Calculated properties

compound; symmetry; case; functional; remark; result; lab value
N4Sn3; P31c; -; DFT (r2SCAN); doubtful; hole effective mass mh* harmonically averaged over directions 1.506 m_0; -
C2SiTi; R3m; -; optB88-vdW; doubtful: it includes the strain energy of another functional's geometry; formation energy from the elements -0.2 eV/atom; -
B2CoFe; Pmn21; +3% axial strain in the [010] direction; DFT-PBEsol; -; atomic volume 8 Å^3/atom; -
GaN3ScY; P3m1; -3.6% (0001) biaxial strain; SevenNet-l3i5 (machine-learned potential); -; atomic volume 11 Å^3/atom; -
CaH2O2; -; sheet; MS2; -; hole effective mass mh* harmonically averaged over directions 1.351 m_0; -
tetragonal O3SrTi; I4/mcm; -; DFT (r2SCAN); -; calculated minimum vertical band gap 2.309 eV; band gap 3.26 eV (perovskite, single crystal, 3 K, optical absorption)
O10SbTa3; Pm; -; PET-OMAD-S+D3(BJ) (machine-learned potential); -; softest optical mode frequency at q = 0 (negative if unstable) 37.91 cm-1; -
Bi4CZr4; I4/mmm; -; DFT-PBE; -; calculated band gap 0.0 eV; -